formula	space group	case	theory	result	measured
rhombohedral BrCaPSr	R3m, #160	-	WC	calculated minimum direct band gap 1.680 eV	-
monoclinic Cd4MgSe5TeZn	Cm, #8	-	DD-r2SCANH+SOC	calculated minimum direct band gap 1.962 eV	-
KAuO2	C2/m	-	r2SCAN0	calculated minimum direct band gap 4.568 eV	-
orthorhombic tantalum pentoxide	Cmmm, #65	at 6 GPa	DD-r2SCANH	calculated minimum direct band gap 5.070 eV	Ta2O5 (Amm2) at ambient pressure: band gap = 4.0 eV (powder, diffuse reflectance)
tetragonal AgN2P	I-42d, #122	at 16 GPa	ωB97X	calculated minimum direct band gap 9.739 eV	-
ZnAgRhH6	F-43m	-	PBEsol+SOC	calculated minimum direct band gap 1.958 eV	-
Si3GeSn2	P3m1	-	LAK	calculated minimum direct band gap 0.291 eV	-
Ge3SeTe2	P3m1	-1.2% biaxial strain in the (0001) plane	HSE06	calculated minimum direct band gap 0.995 eV; strain energy per atom 2.337 meV per atom; average in-plane stress (tensile positive) -1.197 GPa	-
monoclinic AgAuCa2O4	C2/m, #12	-	HSE06	calculated minimum direct band gap 2.777 eV; VRH shear modulus G 43.76 GPa; VRH Young's modulus 114.7 GPa; polycrystalline Poisson's ratio ν (Hill average) 0.310; polycrystalline longitudinal sound velocity 4.862 km s⁻¹; transverse acoustic velocity v_T in polycrystalline form 2.550 km s⁻¹	-
orthorhombic MgSe3TeZn3	Pmm2, #25	-	TPSSh	calculated minimum direct band gap 2.079 eV	-
rhombohedral AlB4N5	R3m, #160	-	HSE06	calculated minimum direct band gap 5.507 eV; hole effective mass (harmonic mean over directions) 0.878 m0	-
CsKLi2S2	P4mm	-	TASK	calculated minimum direct band gap 5.040 eV	-
MgGeTe2	R-3m	-	LDA	calculated minimum direct band gap 1.229 eV	-
hexagonal CsIrS2	P63/mmc, #194	-	r2SCAN	calculated minimum direct band gap 1.602 eV	-
ThTeF2	Pmmn	-2.4% uniaxial strain along [001]	HSE06	calculated minimum direct band gap 2.169 eV; strain energy per atom 2.989 meV per atom; uniaxial stress σ (positive in tension) -2.062 GPa	-
Ba5Se4Te	I4/m	on the lattice of Sr5Se4Te	r2SCAN0	calculated minimum direct band gap 3.163 eV	-